DFT results

When sigma-phase Ta2Al is calculated with RPBE, the E_f is -0.25 eV/atom. Experimentally, it has a formation enthalpy of -34.2 kJ/mol (298 K, Knudsen effusion mass spectrometry).

We ran r2SCANh on orthorhombic strontium zirconium trioxide (space group Pnma, no. 62) and found that its E_f is -3.61 eV/atom. In experiments on SrZrO3 (Pnma), the formation enthalpy is -1778.2 kJ/mol (298 K).

When thulium nickel borocarbide (space group I4/mmm, no. 139) is calculated with revPBE+D3, the E_f is -0.54 eV/atom.

We ran revPBE on ferruccite (sodium borofluoride) and found that its E_f is -2.87 eV/atom. Experimentally, it has a formation enthalpy of -1774 kJ/mol (single crystal, 298 K).

We ran PET-MAD (a learned potential that was trained on r2SCAN), at its own relaxed structure and not DFT's on anti-CdI2-type ditantalum carbide and found that its E_f is -0.69 eV/atom. Experimentally, Ta2C (P-3m1) has a formation enthalpy of -51 kcal/mol, or -0.737 eV/atom (298 K).

When rock-salt MnO (space group Fm-3m) is calculated with vdW-DF3-opt2, the E_f is -1.40 eV/atom. Measurements on it find a formation enthalpy of -385.1 kJ/mol (cubic, 298 K).

We ran HSE06 on vacancy-ordered double perovskite Rb2SnBr6 (space group Fm-3m) and found that its E_f is -1.32 eV/atom.

When A15 Nb3Au is calculated with vdW-DF2, the E_f is -0.03 eV/atom.

When tenorite (copper monoxide) is calculated with optB88-vdW, the E_f is -0.76 eV/atom. As measured, it has a formation enthalpy of -156.1 kJ/mol, or -0.8089 eV/atom (tenorite, 298.15 K).

When calcium diiodide (space group P-3m1, no. 164) is calculated with r2SCAN+D3, the E_f is -1.87 eV/atom. As measured, it has a formation enthalpy of -536.4 kJ/mol, or -1.853 eV/atom (quoted from a thermochemical compilation).

We ran OFR2 on L21 Ru2MnGa and found that its E_f is -0.29 eV/atom.

When cubic dirubidium sulfide is calculated with PBE+D3, the E_f is -1.08 eV/atom. As measured, it has a formation enthalpy of -83.2 kcal/mol (298 K).

We ran PBE on Ni2TiIn (space group Fm-3m) and found that its E_f is -0.34 eV/atom. Experimentally, Ni2TiIn (Fm-3m) has a formation enthalpy of -114 kJ/mol, or -0.295 eV per atom (by high-temperature direct reaction calorimetry).

We ran HSE06 on EuCdGeSe4 (space group Ama2, no. 40) and found that its E_f is -1.02 eV/atom.

When tetragonal moly disilicide is calculated with rVV10, the E_f is -0.34 eV/atom. As measured, MoSi2 (I4/mmm) has a formation enthalpy of -132 kJ/mol (298 K, Knudsen effusion).

We ran HSE06 on jadarite NaLiHSiB3O8 and found that its E_f is -2.44 eV/atom.

We ran r2SCAN, corrected for spin-orbit coupling on Li2WO3(TeO3) (space group P21/c, no. 14) and found that its E_f is -2.00 eV/atom.

We ran PBEsol on spinel-type potassium cadmium cyanide and found that its E_f is 0.00 eV/atom.

We ran LDA on delafossite copper aluminum dioxide (space group R-3m, no. 166) and found that its E_f is -2.36 eV/atom.

We ran PBE+D3 on post-perovskite CaPtO3 and found that its E_f is -1.65 eV/atom.

We ran revPBE on K2EuSiSe5 (space group P21/c, no. 14) and found that its E_f is -1.06 eV/atom.

We ran r2SCAN, corrected for spin-orbit coupling on monoclinic hafnium(IV) oxide and found that its E_f is -3.80 eV/atom. In experiments on it, the formation enthalpy is -1113 kJ/mol (monoclinic, 298 K).

We ran rev-vdW-DF2 on B2 HfCo and found that its E_f is -0.40 eV/atom. As measured, HfCo (Pm-3m) has a formation enthalpy of -95 kJ/mol, or -0.4923 eV/atom (experimental value quoted from Guo and Kleppa).

When strontium hexaferrite (SrM) is calculated with LDA, the E_f is -1.65 eV/atom.

When Na3VB6O13 (space group P212121, no. 19) is calculated with BEEF-vdW (remark: it relaxed far from the starting structure), the E_f is -2.37 eV/atom.

When BaPd(IO3)4 (space group P1, no. 1) is calculated with LDA, the E_f is -0.97 eV/atom.

When IrSe2 (space group Pnma) is calculated with MS2, the E_f is -0.31 eV/atom.

When TlSe-type thallium indium telluride is calculated with AM05, the E_f is -0.34 eV/atom.

When Tm2ZnS4 (space group Pnma) is calculated with RPBE, the E_f is -1.66 eV/atom.

We ran BLYP on CoPt3 (space group Pm-3m) and found that its E_f is -0.06 eV/atom.

When α-GeTe (space group R3m) is calculated with BLYP, the E_f is -0.10 eV/atom. As measured, it has a formation enthalpy of -7.8 kcal/mol, or -0.169 eV/atom (298 K).

We ran r²SCAN on rutile-type osmium(IV) oxide and found that its E_f is -1.05 eV/atom. When it is measured, the formation enthalpy is -295.8 kJ/mol (298.15 K, solid-electrolyte emf with DSC heat capacity).